First-principles data

When Y2ZnSe4 (space group Fd-3m) is calculated with DFT-HSE06, the calculated least direct gap is 1.06 eV and the calculated band gap with spin-orbit coupling is 0.91 eV.
We ran HSE06+D3 on wurtzite MgSe (space group P63mc) and found that its calculated least direct gap is 3.81 eV, its calculated band gap with spin-orbit coupling is 3.70 eV, its density is 3.40 g/cm³ and its energy above competing phases is 87 meV/atom. Measurements on MgSe (phase not stated) find a density of 4.21 g/cm³. Measurements on MgSe (zinc blende, F-43m) find a band gap of 4.05 eV (300 K).
When lead titanium oxide (Pb$_3$TiO$_5$) (space group P2$_1$) is calculated with DFT-HSE06, the calculated least direct gap is 3.79 eV.
We ran DFT-r2SCAN on cadmium telluride (CdTe) and found that its calculated least direct gap is 1.16 eV. In the lab, CdTe (F-43m) shows a band gap of 1.56 eV (0 K).
When P4S5 (space group P21/m) is calculated with DFT-HSE06, the calculated least direct gap is 3.17 eV.
We ran DFT-HSE06 on As$_2$P$_2$S$_7$ (space group P2$_1$/c) and found that its calculated least direct gap is 3.40 eV.
When magnesium niobium nitride (Mg$_2$NbN$_3$) (space group C2/c) is calculated with DFT-HSE06, the calculated least direct gap is 1.77 eV, the calculated band gap with spin-orbit coupling is 1.28 eV, the density is 4.96 g/cm³ and the energy above competing phases is 35 meV/atom.
When Cu$_2$ZnSiSe$_2$S$_2$ (space group Pc) is calculated with DFT-HSE06, the calculated least direct gap is 2.46 eV, the density is 4.62 g/cm³ and the energy above competing phases is 13 meV/atom.
When La$_{12}$In$_{20}$O$_{47}$Se (space group P1) is calculated with DFT-HSE06, the calculated least direct gap is 2.87 eV, the calculated band gap with spin-orbit coupling is 2.83 eV, the density is 6.59 g/cm³ and the energy above competing phases is 52 meV/atom.
When calcium zinc oxide (Ca$_5$ZnO$_6$) (space group C2) is calculated with DFT-HSE06, the calculated least direct gap is 4.98 eV.
We ran DFT-HSE06 on HgAu$_2$SiSe$_2$S$_2$ (space group C2) and found that its calculated least direct gap is 2.36 eV.
We ran DFT-HSE06 on Ag2CdGeS4 (space group Pc) and found that its calculated least direct gap is 2.05 eV, its density is 4.70 g/cm³ and its energy above competing phases is -16 meV/atom. In the lab, Ag2CdGeS4 (Pna21) shows an optical gap of 2.32 eV (at an unstated temperature, by diffuse reflectance spectroscopy). In the lab, Ag2CdGeS4 (orthorhombic) shows a density of 4.827 g/cm³ (calculated from X-ray cell).
We ran DFT-HSE06 on Ga4SiC4 (space group P63mc) and found that its calculated least direct gap is 2.77 eV, its calculated band gap with spin-orbit coupling is 1.67 eV, its density is 5.52 g/cm³ and its energy above competing phases is 439 meV/atom.
When SrCaCdP2 (space group Cmc21) is calculated with DFT-HSE06, the calculated least direct gap is 1.86 eV and the calculated band gap with spin-orbit coupling is 1.79 eV.
When Zn$_7$ReO$_8$(O$_2$)$_4$ (space group P1) is calculated with DFT-HSE06, the calculated least direct gap is 2.06 eV.
We ran DFT-HSE06 on BiSb$_3$S$_6$ (space group P2$_1$/m) and found that its calculated least direct gap is 1.82 eV and its calculated band gap with spin-orbit coupling is 1.54 eV.